Simulation summary

We ran hybrid DFT (HSE06) on scandium tantalate (ScTaO₄) in C2/c and found that its cell volume per atom is 11.0 Å^3/atom.

When AsGaIn₅P₅ in P3m1 is calculated with hybrid DFT (HSE06), the calculated direct band gap is 0.929 eV.

When barium phosphide (Ba₂P) in I4/mmm is calculated with PET-MAD-S 1.6 (machine-learned potential), the ΔHf is -1.00 eV atom⁻¹.

We ran optB86b-vdW on titanium arsenide (Ti₂As) in P4/nmm and found that its density of states within about 0.2 eV of the Fermi energy is 0.742 states/eV per atom.

We ran HISS+SOC on the Ti-Ta-Mo compound TiTaMo₂ in F-43m and found that its cell volume per atom is 16.0 Å^3/atom.

We ran DFT (LDA) on B1 beryllium oxide and found that its cell volume per atom is 5.8 Å^3/atom. In the lab, BeO (P63mc) shows a volume of 6.90 Å³/atom (diffraction).

We ran r2SCANh on the Li-Sc-Au-Al compound LiScAuAl in F-43m and found that its calculated direct band gap is 1.657 eV.

When the Pt-Co-Al-Ga compound Pt₂Co₄AlGa₅ in I4/mmm is calculated with DFT (r2SCAN), the cell volume per atom is 12.6 Å^3/atom.

When MgGeN2 in P3m1 is calculated with rMGGAC, the effective mass of electrons is 0.19 m0.

We ran hybrid DFT (HSE06) on Ti6SnSb2 in P-62m (remark: doubtful: it includes the strain energy of another functional's geometry) and found that its ΔHf is -0.44 eV atom⁻¹.

When tantalum tungsten molybdenum nitride (Ta₂WMoN₄) in Pmm2 is calculated with MACE-MPA-0 (machine-learned potential), the min. optical phonon freq. at Γ (imag. as negative) is 85.38 cm⁻¹.

When cobalt tantalum oxide (CoTaO₃) in R-3 is calculated with PBEsol+DMFT, the maximum long-time d-shell magnetic moment in the paramagnetic phase is 1.920 Bohr magnetons and the largest instantaneous d-shell magnetic moment is 1.982 Bohr magnetons.

When the Ta-Ti-Nb compound Ta₂TiNb₃ in R-3m is calculated with DFT (LDA), the density of states within about 0.2 eV of the Fermi energy is 1.105 states/eV per atom.

When tantalum vanadium nitride (Ta₃V₃N₄) in P4mm is calculated with DFT (r2SCAN), the phonon-limited basal-plane resistivity at room temperature is 21.68 μΩ cm, the ρc (phonon-limited, 300 K) is 67.12 μΩ cm, the λep is 0.450 and the average distance an electron travels between collisions at room temperature is 5.034 nm.

When AsBCa₃O₃ in P6₃/mmc is calculated with DFT (LDA) (remark: doubtful), the effective mass of electrons is 0.27 m0.

We ran DFT-PBEsol on ilmenite-type zinc metagermanate in R-3 (remark: without LO-TO splitting) and found that its highest-frequency Γ mode without LO–TO splitting is 676 cm⁻¹.

We ran DFT-PBEsol on calcium orthostannate (Ca₂SnO₄) in Pbam (P = 12 GPa) and found that its min. optical phonon freq. at Γ (imag. as negative) is 110.4 cm⁻¹, its average ε∞ is 4.003 and its long-wavelength refractive index n∞ averaged over polarisation directions is 2.001.

When C₂Ge₇Sn in I-4m2 is calculated with hybrid DFT (HSE06), the cell volume per atom is 19.1 Å^3/atom.

When AlCdN₃Si in P2₁ (under biaxial strain of +3% in the (100) plane) is calculated with SevenNet-0 (machine-learned potential), the E_strained − E_unstrained is 21.05 meV per atom and the average of the two in-plane principal stresses (tension taken as positive) is 9.517 GPa.

When CaGeSiZn₂ in Cmcm is calculated with hybrid DFT (HSE06), the calculated energy gap is 0.00 eV.

We ran DFT (r2SCAN) on D019 Co₃W in P6₃/mmc (under biaxial strain of -2% in the (0001) plane) and found that its min. optical phonon freq. at Γ (imag. as negative) is 110.2 cm⁻¹.

When Pt₂Se₃Te in P3m1 (under uniaxial strain of -1% in the [1-100] direction) is calculated with optPBE-vdW, the cell volume per atom is 23.0 Å^3/atom.

We ran DFT-PBEsol on Ca₆GeO₈ in Fm-3m and found that its ΔHf is -2.83 eV atom⁻¹.

When SeTeTi in C2/m (constrained to the HfSeTe lattice) is calculated with rVV10 (remark: without LO-TO splitting), the highest-frequency Γ mode without LO–TO splitting is 240 cm⁻¹.

When the Ti-Co-Al compound Ti₂CoAl₃ in P4/mmm is calculated with DFT-PBEsol, the density of states within about 0.2 eV of the Fermi energy is 0.778 states/eV per atom, the G_VRH is 85.17 GPa, the E_Hill is 211.4 GPa, the elastic modulus C11 is 237.5 GPa, the elastic modulus C12 is 73.43 GPa and the elastic modulus C13 is 104.9 GPa.

When BiIn₂O₈Sb in Immm is calculated with TASK, the harmonic mean of the directional hole effective masses is 1.586 m0.

When the Hf-Zr compound HfZr₂ in P6/mmm ((0001) in-plane biaxial strain of -1.5%, no out-of-plane cell relaxation) is calculated with r2SCAN+SOC, the density of states within about 0.2 eV of the Fermi energy is 0.679 states/eV per atom, the mean Fermi speed is 4.007 10⁵ m/s, the E_strained − E_unstrained is 8.474 meV per atom and the average of the two in-plane principal stresses (tension taken as positive) is -4.113 GPa.

When ThCr2Si2-type GdIr₂Si₂ (under biaxial strain of +1% in the (001) plane) is calculated with hybrid DFT (HSE06), the calculated energy gap is 0.00 eV.

When V in Im-3m (+0.75% uniaxial strain along [111]) is calculated with PET-OMAD-S (machine-learned potential), the cell volume per atom is 12.9 Å^3/atom. In the lab, unstrained V (Im-3m) shows a volume of 13.73 Å³/atom (diffraction).

We ran r2SCAN+SOC on hafnium ruthenium nitride (Hf₂RuN₃) in Immm and found that its density of states within about 0.2 eV of the Fermi energy is 0.228 states/eV per atom.

We ran HISS on the Mn-Ru-Bi compound MnRu₂Bi in Fm-3m and found that its calculated energy gap is 0.00 eV.

We ran DFT-PBEsol on Pb₄Se₂Te₃Zn in R3m (constrained to the Pb₄CdSe₂Te₃ lattice) and found that its calculated direct band gap is 0.642 eV.